Simulation summary

In experiments on unstrained V2MoO8 (Cmm2), the volume is 13.18 Å³/atom (diffraction). Calculations on V2MoO8 [Cmm2, orthorhombic] (+1.5% [100] uniaxial strain) with r²SCAN yield a mean atomic volume of 13.0 A^3/atom.